Calculations on the (20-1) surface plane of La₂NiZn (space group P2₁/m) (spin polarization neglected) with r2SCAN+rVV10 yield a workfunction of 2.6 eV. Calculations on Na₄Cu₃FeO₈ (space group P2/m) with r2SCAN+U (remark: the magnetic order is undecided) yield a largest atom-resolved magnetic moment of 3.18 Bohr magnetons, a saturation magnetic polarisation Js of 0.01 T, a magnitude of the spin polarization at the Fermi level of 53 % and an E(lowest non-FM order) − E(FM) of -1 meV per magnetic atom. With DFT-r2SCAN, we obtain for the (110) surface plane of cubic BaCeO₃ (remark: may be polar) a surface energy γ of 2.3 J m-2. Calculations on La4Ce7O20 (space group P-1) with DFT-r2SCAN yield a V/N of 15 Å^3/atom. Calculations on Rh₂TeO₆ (space group Pnnm) with r2SCANh yield an E_f of -1.0 eV/atom. With Boltzmann equation in the hybrid HSE06, we obtain for Gd₂Cl₃ (space group C2/m) (temperature: 300) (remark: without scattering by spins) a mean phonon thermal conductivity at 300 K from Boltzmann transport with the HSE06 hybrid functional of 2.76 W m⁻¹ K⁻¹, a lattice thermal conductivity along the least conductive direction at 300 K (BTE, HSE06) of 0.76 W m⁻¹ K⁻¹ and a HSE06 Boltzmann-transport lattice thermal conductivity anisotropy (highest/lowest direction) at 300 K of 6.37. With DFT-r2SCAN, we obtain for PdZn₃ (space group I4/mmm) a magnetic moment of 0.0 μ_B/atom. With anisotropic Eliashberg theory in r2SCAN, we obtain for Sc3AsS2 (space group P-3m1) (spin-orbit: if heavy) a r2SCAN superconducting critical temperature from the anisotropic Eliashberg equations with any spin–orbit coupling (SOC) correction applied of 1.8 K. Calculations on ScGaO₃ (space group P6₃cm) (wavelength: 193, thickness: 2000, diameter: 50, bias: 3, gap: G0W0, bands: semilocal) with a photodiode's simulation (drift-diffusion, with G0W0's gap and AMSET on r2SCAN's bands) yield a photodiode 3 dB bandwidth of 9.18 GHz, a QE (λ = 193 nm) of 100 %, a product of 3 dB bandwidth and QE of 9.18 GHz and a saturation current density J_sat of 1013.5 A/cm². Calculations on wolframite-type ScTaO₄ (temperature: 300) with DFT-r2SCAN yield a r2SCAN-BTE phonon thermal conductivity at 300 K, maximised over all directions of 11.90 W m⁻¹ K⁻¹, a r2SCAN-BTE orientationally averaged lattice thermal conductivity at 300 K in the isotopically pure limit of 9.46 W m⁻¹ K⁻¹, a four-phonon contribution to the total scattering rate of heat-carrying phonons at 300 K (BTE, r2SCAN) of 3.2 %, a Λ50 at 300 K (phonon BTE, r2SCAN) of 41.9 nm, a lattice thermal conductivity along the a axis at 300 K from the Boltzmann transport equation with r2SCAN of 9.74 W m⁻¹ K⁻¹ and a phonon thermal conductivity along b at 300 K from r²SCAN Boltzmann transport calculations of 6.75 W m⁻¹ K⁻¹. With Boltzmann equation in r2SCAN, with Ba's mass set to 87.6, we obtain for BaZn₂BeO₄ (space group I-42m) (temperature: 300, grain: 20, mass of: Ba, mass: 87.6) a direction-averaged κL (20 nm grains, 300 K, r²SCAN phonon BTE, one element's mass changed) of 2.65 W m⁻¹ K⁻¹. Calculations on Mn₃OF₅ (space group C2/m) with DFT-r2SCAN yield an E_f of -2.7 eV/atom. Calculations on A15 V₃Co with r2SCAN+rVV10 yield a B0 of 234 GPa. Calculations on Zn3Al2S6 (space group C2) with DFT-HSE06 yield a calculated E_gap of 3.9 eV. Calculations on ordered Hg₀.₈Zn₀.₂Se (space group R3m) with r2SCAN+rVV10 yield a theoretical density of 7.58 g/cc, an energy above the convex hull of competing phases of 39 meV atom⁻¹ and an energy of cohesion of 2.13 eV/atom. With r2SCAN+U, we obtain for Mn3(BO3)2 (space group Pnnm) a V/N of 10 Å^3/atom. Experimentally, it has a volume of 10.35 Å³/atom (diffraction). Calculations on BiSe₂ (space group C2/m) (carriers: holes) with HSE06 without spin-orbit coupling, at 300 K yield a valence-band DOS mass md* (HSE06 without SOC) of 0.63 m0. With Eliashberg theory (on r2SCAN's linear response, with PBEsol's spin-orbit correction), we obtain for KAuSn (space group C2/m) a Sommerfeld coefficient γ (r2SCAN, SOC-corrected where applicable) of 3.83 mJ/(mol K²), a r2SCAN superconducting critical temperature from the anisotropic Eliashberg equations with any spin–orbit coupling (SOC) correction applied of 0.6 K, a dimensionless e-ph coupling constant of 0.50, an isotropic Migdal–Eliashberg critical temperature of 0.5 K, a defect-free London length λL calculated with r2SCAN, including the spin-orbit correction if any of 72 nm and a clean-limit coherence length (r2SCAN, with any SOC correction) of 1064 nm. Calculations on the (101) surface plane of MoSi2-type Hf₂Cu (space group I4/mmm) with DFT-r2SCAN yield a surface energy γ of 2.2 J m-2. Calculations on Li₁₀BaMg₂ (space group Fmmm) with anisotropic Eliashberg theory in PBEsol yield a superconducting critical temperature Tc (anisotropic Migdal–Eliashberg) of 0.3 K. With r2SCAN+rVV10, we obtain for the (001) surface of BaIrIn2 (space group Cmcm) a surface energy γ of 1.0 J m-2. Calculations on D0a MoNi₃ with DFT-r2SCAN yield a V/N of 12 Å^3/atom. In the lab, it shows a volume of 11.90 Å³/atom (diffraction). With Boltzmann equation in r2SCAN, with Sr's mass set to 40.1, we obtain for SrCaP2 (space group P-62m) (temperature: 300, grain: 20, mass of: Sr, mass: 40.1) a direction-averaged κL (20 nm grains, 300 K, r²SCAN phonon BTE, one element's mass changed) of 2.22 W m⁻¹ K⁻¹. With r2SCAN+rVV10, we obtain for ordered Mg₀.₅Cd₀.₅Te₀.₅Se₀.₅ (space group R3m) a theoretical density of 4.69 g/cc, an energy above the convex hull of competing phases of 72 meV atom⁻¹ and an energy of cohesion of 3.01 eV/atom.